TiO(SO₄) [Cc] by r²SCAN+rVV10 (remark: without LO-TO splitting) => highest-frequency Γ mode without LO–TO splitting 1204 1/cm
Li₂SnF₆ [P-31m] by HSE (remark: without LO-TO splitting) => highest-frequency Γ mode without LO–TO splitting 574 1/cm
La₂CBr₂ [R-3m] by r²SCAN+rVV10 (remark: without LO-TO splitting) => highest-frequency Γ mode without LO–TO splitting 441 1/cm
NaLi₃Zn₂Cl₈ [P1] by r²SCAN+rVV10 (remark: without LO-TO splitting) => highest-frequency Γ mode without LO–TO splitting 396 1/cm
ScAlO3 [R-3] by r²SCAN (remark: without LO-TO splitting) => highest-frequency Γ mode without LO–TO splitting 709 1/cm
SrThN2 [R-3m] by r²SCAN+rVV10 (remark: without LO-TO splitting) => highest-frequency Γ mode without LO–TO splitting 503 1/cm
Na₃CuOTe [I4mm] by r²SCAN (remark: without LO-TO splitting) => highest-frequency Γ mode without LO–TO splitting 622 1/cm
antiperovskite Ca3BiN [Pm-3m] by r²SCAN (remark: without LO-TO splitting) => highest-frequency Γ mode without LO–TO splitting 306 1/cm
TlBi(IO₃)₄ [P2₁2₁2] by r²SCAN+rVV10 (remark: without LO-TO splitting) => highest-frequency Γ mode without LO–TO splitting 794 1/cm
RbAu(IO₃)₄ [P1] by r²SCAN (remark: without LO-TO splitting) => highest-frequency Γ mode without LO–TO splitting 826 1/cm
Y2O2(C4O4) [C2/m] by r²SCAN+rVV10 (remark: without LO-TO splitting) => highest-frequency Γ mode without LO–TO splitting 1859 1/cm
cubic Cs₂SnBr₆ by r²SCAN+rVV10 (remark: without LO-TO splitting) => highest-frequency Γ mode without LO–TO splitting 211 1/cm [experiment: highest zone-centre phonon 222 cm⁻¹ (298 K, nu3 (t1u) mode)]
NaLiO2 [P63/mmc] by r²SCAN (remark: without LO-TO splitting) => highest-frequency Γ mode without LO–TO splitting 874 1/cm
TlF [P4/nmm] by r²SCAN+rVV10 (remark: without LO-TO splitting) => highest-frequency Γ mode without LO–TO splitting 229 1/cm
TlAuCl4 [I41/a] by r²SCAN+rVV10 (remark: without LO-TO splitting) => highest-frequency Γ mode without LO–TO splitting 346 1/cm
LiSr3TaO6 [R-3c] by HSE (remark: without LO-TO splitting) => highest-frequency Γ mode without LO–TO splitting 761 1/cm
zircon-type TaBO₄ by r²SCAN (remark: without LO-TO splitting) => highest-frequency Γ mode without LO–TO splitting 1004 1/cm
Na4HfMo4O16 [I41/a] by r²SCAN (remark: without LO-TO splitting) => highest-frequency Γ mode without LO–TO splitting 959 1/cm
MgBe2AlN3 [P63mc] by r²SCAN (remark: without LO-TO splitting) => highest-frequency Γ mode without LO–TO splitting 1089 1/cm
LiTlTe [F-43m] by r²SCAN+rVV10 (remark: without LO-TO splitting) => highest-frequency Γ mode without LO–TO splitting 229 1/cm
Na₂Pd(CN)₄ [I4₁/a] by HSE (remark: without LO-TO splitting) => highest-frequency Γ mode without LO–TO splitting 2268 1/cm
Tl3SbS3 [R3m] by r²SCAN+rVV10 (remark: without LO-TO splitting) => highest-frequency Γ mode without LO–TO splitting 322 1/cm [experiment: highest zone-centre phonon 326 cm⁻¹ (powder, 77 K, infrared absorption)]
KMgBO₃ [P2₁3] by r²SCAN (remark: without LO-TO splitting) => highest-frequency Γ mode without LO–TO splitting 1335 1/cm
spinel MgSc₂Se₄ [Fd-3m] by r²SCAN+rVV10 (remark: without LO-TO splitting) => highest-frequency Γ mode without LO–TO splitting 303 1/cm